1. cubic CdF₂, uniaxially strained by -3% along [001]: HSE06@PBE calculated direct gap Eg,dir 5.615 eV [observed: unstrained CdF2 (Fm-3m): smallest direct gap = 8.4 eV]
2. ordered Ga₀.₇₅Al₀.₂₅P in R3m, #160, using the Ga₃AlAs₄ cell parameters: PBEsol average nearest-neighbor distance 2.452 angstrom, mean P-site bond distance (CN = 4) 2.454 angstrom